Task: estimate the r2SCAN+rVV10 result for tetragonal HfNbMn2 in P4/mmm, #123.
Answer: atomic volume 14.7 Å³/atom

Q: What does PBEsol give for orthorhombic MgBe3Se3Te in Pmm2, #25?
A: The atomic volume is 20.3 Å³/atom.

Q: What does LDA give for IrIn2 in Fm-3m?
A: The atomic volume is 20.4 Å³/atom.

Measurements on unstrained SiO2 (P42/mnm) find a volume of 7.76 Å³/atom (diffraction).
Q: What does non-SCC DFTB (tight binding) give for stishovite (SiO2) (-2% axial strain in the [100] direction)?
A: The atomic volume is 7.4 Å³/atom.

Q: What does r2SCAN+D3(BJ) give for trigonal NbMo3S2Se6 in P3m1, #156?
A: The atomic volume is 20.2 Å³/atom.

Q: What does PBEsol give for monoclinic Y4SeS3Te2 in C2, #5?
A: The atomic volume is 29.6 Å³/atom.

Task: estimate the optB88-vdW result for tetragonal LiHg2BSe4 in I-4, #82 (-1.5% (001) biaxial strain).
Answer: atomic volume 23.7 Å³/atom

Task: estimate the HSE06 result for tetragonal RbCoSe2 in I-4m2, #119.
Answer: atomic volume 25.6 Å³/atom

Q: What does HSE06 give for tetragonal CsKH2I4 in I422, #97 (pressure: 2 GPa)?
A: The atomic volume is 34.3 Å³/atom.

Task: estimate the MACE-MPA-0+D3(BJ) (machine-learned potential) result for K5AuSb2 in R-3m.
Answer: atomic volume 34.7 Å³/atom

Q: What does PBEsol give for cubic AlAgCu4 in F-43m, #216?
A: The atomic volume is 13.0 Å³/atom.

Q: What does optB86b-vdW give for GaSb (+2.4% (111) biaxial strain)?
A: The atomic volume is 30.3 Å³/atom.

Task: estimate the LDA result for trigonal TaV2SiC4 in P3m1, #156.
Answer: atomic volume 11.4 Å³/atom

Task: estimate the r²SCAN result for triclinic RbK3I4Br2Cl2 in P1, #1.
Answer: atomic volume 40.7 Å³/atom

Task: estimate the PBEsol result for tetragonal Ti3HfIn2 in P4/mmm, #123.
Answer: atomic volume 18.8 Å³/atom

Q: What does r2SCAN+D3(BJ) give for orthorhombic PtF2Br2 in Cmmm, #65?
A: The atomic volume is 19.0 Å³/atom.

Task: estimate the r²SCAN result for tetragonal BaSr3Ni4Si4 in I4mm, #107.
Answer: atomic volume 24.5 Å³/atom

Task: estimate the HSE06 result for monoclinic Cd2Hg2ZnS5 in Cm, #8.
Answer: atomic volume 24.4 Å³/atom

Task: estimate the r²SCAN result for Fr2CdTe2 in Ibam.
Answer: atomic volume 48.3 Å³/atom

Q: What does r²SCAN give for monoclinic Li2SnGeSe3S in Cm, #8 (-0.8% (100) biaxial strain)?
A: The atomic volume is 24.0 Å³/atom.

Task: estimate the HSE06 result for rhombohedral Ti6CSb in R-3, #148.
Answer: atomic volume 16.0 Å³/atom

Task: estimate the optB88-vdW result for cubic ZrNb3C4 in Pm-3m, #221.
Answer: atomic volume 11.8 Å³/atom

Q: What does B1WC give for monoclinic Cd3BiClI2 in Pm, #6?
A: The atomic volume is 38.0 Å³/atom.

Q: What does PET-OMAD-S (machine-learned potential) give for hexagonal V2NSb in P6_3/mmc, #194?
A: The atomic volume is 13.0 Å³/atom.